Formula & Space group & System & Method & Remark & Volume [Å³/atom] & lab value \\
\hline
MnIr & Pmma & - & DFT (PBEsol) & - & 12.4 & MnIr (P4/mmm): volume 13.53 Å³/atom (diffraction) \\
InAl2NAs2 & Imm2 & biaxially strained by -1.5% in the (100) plane & r2SCAN+SOC & - & 19.3 & - \\
Cr3N2 & R-3m & -1.6% uniaxial strain along [1-100] & r2SCAN meta-GGA & - & 8.6 & - \\
ordered CdS0.5Te0.5 & Pmn21 & at 2 GPa & r2SCAN meta-GGA & - & 28.8 & - \\
Ru3NiSi2 & P-4m2 & - & PET-OMat-S (machine-learned potential) & - & 14.3 & - \\
Ni2Al & Cmc21 & - & EAM (force field) & - & 11.6 & - \\
Sr3GeO5 & P-43m & - & r2SCAN meta-GGA & - & 16.7 & - \\
HgCd2S2Te & P3m1 & - & HSE06 hybrid DFT & - & 28.6 & - \\
ordered CuGaSeTe0.5S0.5 & C2 & - & DFT-LDA & - & 21.3 & - \\
SrPtPb3 & I4mm & at 5 GPa & DFT (PBEsol) & - & 26.6 & - \\
Cs2NbF4 & I4/mmm & - & DFT-LDA & - & 18.2 & - \\
Zn5InTe & P4/mmm & - & r2SCAN+rVV10 & - & 19.1 & - \\
Ga3AlNAs3 & Pm & - & r2SCAN+D4 & - & 19.0 & - \\
BaK2SnS2Se2 & C2 & - & DFT (PBEsol) & - & 33.1 & - \\
ordered Hg0.2Zn0.8S0.2Se0.8 & R3m & biaxially strained by +0.5% in the (10-10) plane & DFT (PBEsol) & - & 23.0 & - \\
LaCoNiAs2 & I-4m2 & uniaxial strain ε = -1% along [001] & r2SCAN meta-GGA & doubtful: it relaxed to a cell whose proportions differ from the given one's by over 8% & 17.7 & - \\